DFT (PBEsol) run on 15R-ZnS [R3m], started as R3m (form 2) finished: volume = 19.2 Å³ per atom [lab value: volume = 19.85 Å³/atom (15-layer polytype, diffraction)]
r2SCAN meta-GGA run on Sn2CGe [P-4m2], under an applied pressure of 3 GPa (remark: without LO-TO splitting) finished: highest zone-center phonon frequency = 499 cm⁻¹
RPBE run on Ga4Al2P5As [Cm], -1% (001) biaxial strain finished: mean electron effective mass = 0.14 electron masses
PET-MAD-S 1.6 (machine-learned potential) run on Ge5C3 [P-43m] finished: formation energy = 0.59 eV per atom
r2SCAN meta-GGA run on strontium calcium hafnium oxide (SrCaHf2O6) [Cmmm] finished: density = 7.222 g/cm³, mean distance to the nearest neighbour = 2.166 Å, lattice constant a = 8.009 Å, lattice constant b = 8.073 Å, lattice constant c = 4.130 Å, mean distance from the Hf site to its 6 nearest neighbours = 2.071 Å
PET-OMat-S (machine-learned potential) run on Co3GeSnS2 [R-3m] finished: lowest optical phonon at the zone centre (negative if imaginary) = -83.32 cm⁻¹
DFT (PBE) run on Sr2MnReSb4 [I-4m2] finished: formation energy = -0.32 eV per atom
GW (G0W0 from PBE) run on thallium lead iodide (TlPbI3) [Pm-3m], under an applied pressure of 2 GPa finished: theoretical band gap = 1.71 eV [lab value: TlPbI3 (Cmcm) at ambient pressure: band gap = 2.17 eV (single crystal, UV-vis-IR absorption spectroscopy)]
SevenNet-0 (machine-learned potential) run on niobium palladium phosphide (Nb4Pd3P8) [P-4m2] finished: volume = 15.6 Å³ per atom
r2SCAN meta-GGA run on VNbO4 [Cmmm], +2% biaxial strain in the (001) plane finished: volume = 11.3 Å³ per atom
r2SCAN meta-GGA run on MoCoZn2 intermetallic [P4/mmm] finished: net magnetic moment = 0.46 μB per atom
GFN1-xTB (tight binding) run on AlB5N6 [P3m1], +1% uniaxial strain along [1-100] finished: volume = 6.8 Å³ per atom